First-principles data

tetragonal WTaGe<sub>2</sub>Si<sub>2</sub> (P4mm) by MACE-MPA-0 (machine-learned potential) -> elastic constant C44 120.3 GPa, Poisson's ratio (Hill average) 0.217, longitudinal speed of sound in a polycrystal 5.665 km/s, transverse speed of sound in a polycrystal 3.406 km/s, elastic Debye temperature 456.3 K
hexagonal tantalum phosphide (TaP) (P-6m2) by PET-OMAD-S (machine-learned potential) -> elastic constant C44 191.0 GPa, Poisson's ratio (Hill average) 0.260, longitudinal speed of sound in a polycrystal 5.534 km/s, transverse speed of sound in a polycrystal 3.150 km/s, elastic Debye temperature 418.5 K
Rb2HgO2 (I4/mmm) by PET-OMAD-S (machine-learned potential) -> elastic constant C44 9.51 GPa, Poisson's ratio (Hill average) 0.304, longitudinal speed of sound in a polycrystal 2.801 km/s, transverse speed of sound in a polycrystal 1.486 km/s, elastic Debye temperature 171.5 K
AgCd (Pm-3m) by PBEsol -> elastic constant C44 57.50 GPa, Drude plasma energy (mean over directions) 9.235 eV, resistivity times mean free path, ρλ (mean over directions) 8.879 10⁻¹⁶ Ω m², Poisson's ratio (Hill average) 0.404
TiTaAl2 (I4/mmm) by PET-OMat-S (machine-learned potential) -> elastic constant C44 125.0 GPa, Poisson's ratio (Hill average) 0.279
cubic K (Fm-3m) by AM05 -> elastic constant C44 2.68 GPa, Drude plasma energy (mean over directions) 4.149 eV, resistivity times mean free path, ρλ (mean over directions) 22.46 10⁻¹⁶ Ω m², Poisson's ratio (Hill average) 0.340 [measured: K (Im-3m): plasma energy = 3.84 eV (300 K, extrapolated from infrared, Drude fit from infrared); K (phase not stated): Poisson's ratio = 0.35 (83 K)]
tetragonal Ti-Ag-Al compound TiAgAl<sub>2</sub> (I-4m2) by PET-OMat-S (machine-learned potential) -> elastic constant C44 40.19 GPa, Poisson's ratio (Hill average) 0.334, longitudinal speed of sound in a polycrystal 5.340 km/s, transverse speed of sound in a polycrystal 2.669 km/s, elastic Debye temperature 350.4 K
tetragonal Nb-Cu-Ir compound NbCu<sub>2</sub>Ir (P4/mmm) by PET-MAD-S 1.6 (machine-learned potential) -> elastic constant C44 53.03 GPa, Poisson's ratio (Hill average) 0.386, longitudinal speed of sound in a polycrystal 4.488 km/s, transverse speed of sound in a polycrystal 1.937 km/s, elastic Debye temperature 269.8 K
AlB2-type ZrB2 (P6/mmm) by PET-OMat-S (machine-learned potential) -> elastic constant C44 250.6 GPa, Poisson's ratio (Hill average) 0.129, longitudinal speed of sound in a polycrystal 9.297 km/s, transverse speed of sound in a polycrystal 6.068 km/s, elastic Debye temperature 910.2 K [measured: C44 = 248 GPa (hexagonal), Poisson's ratio = 0.11 (polycrystal), Debye temperature = 585 K]
hexagonal yttrium zirconium boride (YZr<sub>3</sub>B<sub>8</sub>) (P6/mmm) by PET-OMAD-S (machine-learned potential) -> elastic constant C44 208.4 GPa, highest zone-centre vibration of the computed cell 752.3 cm⁻¹, energy of mixing from YB2 and ZrB2 in the P6/mmm structure -0.236 meV/atom, Poisson's ratio (Hill average) 0.148, longitudinal speed of sound in a polycrystal 8.892 km/s, transverse speed of sound in a polycrystal 5.715 km/s
tetragonal Cd<sub>2</sub>BeSeTe<sub>2</sub> (I-4m2) by PET-OMat-S (machine-learned potential) -> elastic constant C44 25.81 GPa, Poisson's ratio (Hill average) 0.306, longitudinal speed of sound in a polycrystal 3.624 km/s, transverse speed of sound in a polycrystal 1.915 km/s, elastic Debye temperature 206.7 K
tetragonal yttrium scandium nitride (YScN<sub>2</sub>) (P-4m2) by PET-OMat-S+D3(BJ) (machine-learned potential) -> elastic constant C44 56.55 GPa, Poisson's ratio (Hill average) 0.370, longitudinal speed of sound in a polycrystal 6.507 km/s, transverse speed of sound in a polycrystal 2.959 km/s, elastic Debye temperature 393.6 K
B2 TiOs (Pm-3m) by PBEsol -> elastic constant C44 126.5 GPa, Poisson's ratio (Hill average) 0.274, longitudinal speed of sound in a polycrystal 5.793 km/s, transverse speed of sound in a polycrystal 3.234 km/s, elastic Debye temperature 441.2 K
hexagonal yttrium lithium germanide (YLiGe) (P6<sub>3</sub>mc) by PET-OMat-S (machine-learned potential) -> elastic constant C44 58.47 GPa, Poisson's ratio (Hill average) 0.168, longitudinal speed of sound in a polycrystal 5.348 km/s, transverse speed of sound in a polycrystal 3.380 km/s, elastic Debye temperature 407.2 K
TaNi2Ga (Fm-3m) by PBEsol -> elastic constant C44 93.00 GPa, Poisson's ratio (Hill average) 0.401
tetragonal WGeC<sub>2</sub> (P-4m2) by MACE-MPA-0 (machine-learned potential) -> elastic constant C44 77.74 GPa, Poisson's ratio (Hill average) 0.357, longitudinal speed of sound in a polycrystal 5.585 km/s, transverse speed of sound in a polycrystal 2.636 km/s, elastic Debye temperature 381.3 K